Calculated properties

At the MS2 level, rhombohedral Sb₂Te₃ shows an a of 4.265 Å and a unit-cell edge length c of 31.461 Å. Measurements on it find a = 4.26 Å (rhombohedral tetradymite type).

At the B3LYP level, FeDyO₃ orthoferrite (remark: 4f levels left out) shows a calculated E_g (direct) of 3.54 eV. Experimentally, FeDyO3 (Pnma) has a band gap of 2.1 eV (nanostructure).